Calculated properties

Ge2PbSi5 in Pmm2, ε_[001] = -1.2%, uniaxial by GFN1-xTB (tight binding) -> strain energy 0.715 meV per atom, σ (uniaxial, tension positive) -0.759 GPa
anti-Ruddlesden–Popper As2Ca4O, biaxially strained by -1.5% in the (100) plane by GGA-PBEsol -> harmonic average of the effective mass of holes over crystal directions 0.341 mₑ, strain energy 4.995 meV per atom, mean biaxial stress (tension positive) -2.368 GPa
CoO6SbSr2 in I4/m by GGA-PBEsol (remark: not the ground state) -> volumetric mass density 6.178 g/cm^3, average nearest-neighbour interatomic distance 2.096 angstrom, unit cell dimension a 5.524 angstrom, c 7.960 angstrom, average Sb-site bond length (6 nearest neighbors) 1.990 angstrom
ordered Hf0.5Ti0.5RuN in Pm by WC -> density of electronic states g(E) within roughly 0.2 eV on either side of the Fermi level 0.432 states/eV per atom
M'-type lutetium tantalate by HSE06 hybrid DFT -> calculated electronic band gap 5.68 eV
Cu7Ru2 in Immm by r2SCAN meta-GGA (remark: without LO-TO splitting) -> highest-frequency Γ mode without LO–TO splitting 271 cm^-1
Mo2OsTe4 in P-1 by PET-OMat-S (machine-learned potential) -> mean atomic volume 26.0 Å³ per atom
I2La2Pb in R-3m by r2SCAN+rVV10 -> heat of formation -1.53 eV/atom
beta-tungsten trioxide in Pbcn, biaxially strained by -3% in the (001) plane by HSEsol -> calculated electronic band gap 2.73 eV; vs lab value: unstrained WO3 (phase not stated): band gap 2.8 eV (orthorhombic)
C4H6O2 in P21/c, at 6 GPa by RS-DDH -> calculated direct gap E_g,dir 8.511 eV
ordered Mg0.2Cd0.4Zn0.4O in Cm by r2SCAN meta-GGA -> mean atomic volume 13.5 Å³ per atom
PdSe2 (palladium diselenide) in Pa-3, under an applied pressure of 4 GPa by HSE06 hybrid DFT -> calculated electronic band gap 0.00 eV; vs lab value: PdSe2 (Pbca) at ambient pressure: band gap 0.4 eV (powder, resistivity)
FO4RbS in P-1 by SevenNet-l3i5 (machine-learned potential) -> mean atomic volume 17.3 Å³ per atom
CuRu3Y2 in R-3m by r2SCAN meta-GGA -> mean atomic volume 17.3 Å³ per atom
inverse Heusler CoGeMn2 in F-43m, ε_[110] = +3.6%, uniaxial by MACE-MPA-0 (machine-learned potential) -> strain energy 10.12 meV per atom, σ (uniaxial, tension positive) 7.538 GPa
rutile tantalum dioxide by r2SCAN meta-GGA -> volumetric mass density 10.02 g/cm^3, average nearest-neighbour interatomic distance 2.001 angstrom, unit cell dimension a 4.974 angstrom, c 2.852 angstrom, average Ta-site bond length (6 nearest neighbors) 2.055 angstrom; vs lab value: density 10 g/cm³ (tetragonal, 298 K), a = 4.709, c = 3.065 Å (tetragonal)